According to DFT-PBE, Al3GaSb2As2 [#42] has a cell volume per atom of 26.8 Å³/atom. According to PBE+U, MnFeV2O6 [R3] has a cell volume per atom of 10.8 Å³/atom. At the PBEsol+U level, CsCl-type LiAg [#221] shows a cell volume per atom of 14.9 Å³/atom. When it is measured, the volume is 15.90 Å³/atom (diffraction). At the DFT-PBE level, barium zirconium ruthenium oxide (Ba2ZrRuO6) [#123] shows a cell volume per atom of 14.2 Å³/atom.